{"compound": "AlGaScInO₆", "space_group": "R3", "method": "AM05", "calculated electronic band gap [eV]": 3.07}
{"compound": "ReAuO₄", "space_group": "I4₁/a", "method": "PBEsol0", "calculated electronic band gap [eV]": 3.67}
{"compound": "BiAgO₂", "space_group": "C2/m", "system": "+2.4% uniaxial strain parallel to [001]", "method": "AM05", "calculated electronic band gap [eV]": 1.23}
{"compound": "GaBiAu₂O₄", "space_group": "P3̄m1", "method": "vdW-DF-cx", "calculated electronic band gap [eV]": 0.25}
{"compound": "ordered Sn₀.₂₅Si₀.₇₅O₂", "space_group": "R3m", "method": "vdW-DF-C09", "calculated electronic band gap [eV]": 2.96}
{"compound": "ordered NbWS₃.₅Se₀.₅", "space_group": "P3m1", "system": "-1.5% uniaxial strain parallel to [11̄00]", "method": "DFT (LDA)", "calculated electronic band gap [eV]": 0.00}
{"compound": "SrTiO₃ (strontium titanium oxide)", "space_group": "Pm3̄m", "system": "lattice fixed to that of SrSnO₃", "method": "hybrid DFT (HSE06)", "calculated electronic band gap [eV]": 3.04, "experiment": "unstrained SrTiO3 (Pm-3m): band gap = 3.2 eV (bulk)"}
{"compound": "LiBa3N", "space_group": "P63/mmc", "method": "hybrid DFT (HSE06)", "calculated electronic band gap [eV]": 0.00}
{"compound": "SnSi₂O₆", "space_group": "C222", "system": "under 3 GPa", "method": "HSE06@PBE", "calculated electronic band gap [eV]": 5.23}
{"compound": "ordered Ba₀.₅Sr₀.₅ZrO₃", "space_group": "Amm2", "system": "Amm2 starting geometry", "method": "HSE06@PBE", "calculated electronic band gap [eV]": 5.07}
{"compound": "alpha-cristobalite silicon dioxide", "method": "HSE06@PBE", "calculated electronic band gap [eV]": 7.57, "experiment": "SiO2 (phase not stated): band gap = 9.0 eV (indirect)"}
{"compound": "HfGeO₄ (hafnium germanate)", "space_group": "Cmmm", "system": "ε_biax = +3% in the (001) plane", "method": "HSE06@PBE", "calculated electronic band gap [eV]": 3.44}
{"compound": "Sr2RuNbO6", "space_group": "I4/m", "system": "-3% biaxial strain in the (001) plane", "method": "DFT-PBE", "calculated electronic band gap [eV]": 0.00}
{"compound": "PbSO3", "space_group": "P21/m", "method": "HSE06@PBE", "calculated electronic band gap [eV]": 4.43}
{"compound": "ordered AlSe₀.₅S₀.₅", "space_group": "R3m", "system": "lattice fixed to that of Ga₂SeS", "method": "PBE+D3(BJ)", "calculated electronic band gap [eV]": 1.09}
{"compound": "rock-salt barium selenide", "method": "HSE06@PBE", "calculated electronic band gap [eV]": 2.81, "experiment": "band gap = 3.6 eV"}
{"compound": "magnesite (magnesium carbonate)", "space_group": "R3̄c", "method": "DFT (LDA)", "calculated electronic band gap [eV]": 5.06}
{"compound": "In2SbCl", "space_group": "Pmn21", "system": "+1% uniaxial strain along [010]", "method": "HSE06@PBE", "calculated electronic band gap [eV]": 0.49}
{"compound": "ordered CsCl₀.₆Br₀.₄", "space_group": "Cmmm", "system": "+2% uniaxial strain parallel to [010]", "method": "PBE0@PBE", "calculated electronic band gap [eV]": 6.77}
{"compound": "AuBNBr", "space_group": "P3m1", "method": "vdW-DF-cx", "calculated electronic band gap [eV]": 0.00}
{"compound": "PbSb2O6-type strontium metaantimonate", "system": "ε_biax = -2.4% in the (0001) plane", "method": "PBE0@PBE", "calculated electronic band gap [eV]": 5.68, "experiment": "unstrained SrSb2O6 (P-31m): band gap = 5.0 eV (powder, optical)"}
{"compound": "MoTaS₄", "space_group": "P6̄m2", "system": "ε_biax = +2% in the (0001) plane", "method": "optB88-vdW", "calculated electronic band gap [eV]": 0.00}
{"compound": "CuNaSe", "space_group": "P4/nmm", "method": "hybrid DFT (HSE06)", "calculated electronic band gap [eV]": 1.27}
{"compound": "calcite-type ScBO3", "space_group": "R-3c", "method": "DFT-PBEsol", "calculated electronic band gap [eV]": 4.25}
{"compound": "rock-salt KCl", "space_group": "Fm-3m", "method": "GW (G₀W₀@PBE)", "calculated electronic band gap [eV]": 7.87, "experiment": "band gap = 8.5 eV (NaCl structure, approximate value)"}
{"compound": "LiNbO2", "space_group": "P63/mmc", "method": "HSE06@PBE", "calculated electronic band gap [eV]": 2.37}
{"compound": "NbY₂LaO₇", "space_group": "Cmcm", "method": "HSE06@PBE", "calculated electronic band gap [eV]": 4.95}
{"compound": "NiAs-type MgTe", "space_group": "P63/mmc", "system": "+2% biaxial strain in the (10-10) plane, other dimensions held", "method": "HSE06@PBE", "calculated electronic band gap [eV]": 1.55, "experiment": "unstrained MgTe (phase not stated): band gap = 3.49 eV"}
{"compound": "PtTiSi", "space_group": "F4̄3m", "method": "GW (G₀W₀@PBE)", "calculated electronic band gap [eV]": 1.29}
{"compound": "Pt2S3Se", "space_group": "P3m1", "method": "rev-vdW-DF2", "calculated electronic band gap [eV]": 0.46}
{"compound": "Na₂SeO₄ (sodium selenate)", "space_group": "Fddd", "system": "uniaxially strained by +2.4% along [001], zero transverse strain", "method": "hybrid DFT (HSE06)", "calculated electronic band gap [eV]": 5.21}
{"compound": "ordered TiNCl₀.₅Br₀.₅", "space_group": "Pmm2", "method": "GW (G₀W₀@PBEsol)", "calculated electronic band gap [eV]": 1.60}